According to DFT-PBEsol, K2LaYO4 (space group P2/m) (+3.38% shear strain between [010] and [001]) has a static dielectric constant of 17.3.
According to DFT-PBEsol, CaCdZnS<sub>3</sub> (space group Cm) has a static dielectric constant of 8.5.
According to DFT-PBEsol, GaAlB<sub>2</sub>N<sub>4</sub> (space group Cm) has a static dielectric constant of 10.5.
At the DFT-PBEsol level, TlScF<sub>6</sub> (space group R-3) (under uniaxial strain of +2.4% in the [0001] direction) shows a static dielectric constant of 8.4.
According to DFT-r2SCAN, Rb<sub>2</sub>SBr<sub>4</sub>I<sub>2</sub> (space group C2/m) has a static dielectric constant of 10.3.
At the DFT-PBEsol level, Al<sub>2</sub>PSb (space group Pmc2<sub>1</sub>) (under uniaxial strain of -1.2% in the [001] direction) (remark: doubtful) shows a static dielectric constant of 12.4.
At the DFT-PBEsol level, Zn<sub>2</sub>Al<sub>3</sub>InO<sub>8</sub> (space group R-3m) shows a static dielectric constant of 10.2.
According to DFT-r2SCAN, Zn2AsBr (space group I-42d) has a static dielectric constant of 13.6.
In the lab, unstrained CeO2 (Fm-3m) shows a static permittivity of 23 (microwave dielectric resonator). According to DFT-r2SCAN, ceria (ceric oxide) (space group Fm-3m) (sheared by +4.5% between the [001] and [110] axes) has a static dielectric constant of 28.2.
At the DFT-r2SCAN level, AuAlS<sub>2</sub> (space group R-3m) shows a static dielectric constant of 9.7.
According to DFT-r2SCAN, SrGeSeO<sub>6</sub> (space group P312) has a static dielectric constant of 9.6.
At the DFT-PBEsol level, In<sub>2</sub>ZrF<sub>6</sub> (space group C2/m) shows a static dielectric constant of 24.0.
At the DFT (LDA) level, LiSr<sub>4</sub>B<sub>3</sub>N<sub>6</sub> (space group Im-3m) shows a static dielectric constant of 24.2.
At the DFT-r2SCAN level, Cd<sub>2</sub>Be<sub>2</sub>S<sub>3</sub>Se (space group R3m) ([1-100] axis strained by -1.5%, remaining dimensions unchanged) shows a static dielectric constant of 8.9.
At the DFT-PBEsol level, Ca<sub>3</sub>Zn<sub>3</sub>BiSb<sub>2</sub>H<sub>3</sub> (space group R3) shows a static dielectric constant of 23.4.
Experiment gives Lu2O3 (Ia-3) a static permittivity of 12.9 (293 K, at 0.5 to 1.5 MHz). At the DFT-r2SCAN level, A-type lutetium sesquioxide shows a static dielectric constant of 19.7.
At the r2SCAN+D4 level, Zn<sub>2</sub>CdSe<sub>2</sub>Te (space group Cmc2<sub>1</sub>) shows a static dielectric constant of 10.0.
According to DFT-PBEsol, Ag<sub>4</sub>TiTe<sub>4</sub> (space group I-42m) ((110) plane strained biaxially by -1.5%) (remark: doubtful) has a static dielectric constant of 12.2.
At the DFT-PBEsol level, cubic cesium hexabromohafnate (initialized in the I4/m phase) shows a static dielectric constant of 7.4.
According to DFT-r2SCAN, Zr<sub>2</sub>TiPt<sub>3</sub>GeSi<sub>2</sub> (space group Imm2) (sheared by +0.75% between the [010] and [001] axes) has a static dielectric constant of 20.2.
According to DFT-r2SCAN, BaSrMgAs<sub>2</sub> (space group Cmc2<sub>1</sub>) (at a pressure of 1 GPa) has a static dielectric constant of 14.8.
According to DFT-PBEsol, BeCu<sub>2</sub>Cl<sub>4</sub> (space group I-42m) has a static dielectric constant of 5.6.
At the DFT-PBEsol level, KNaSbH (space group P3m1) shows a static dielectric constant of 13.0.
According to r2SCAN+D3(BJ), pyrite-type GeN<sub>2</sub> ((001) plane strained biaxially by +1.5%) has a static dielectric constant of 15.4.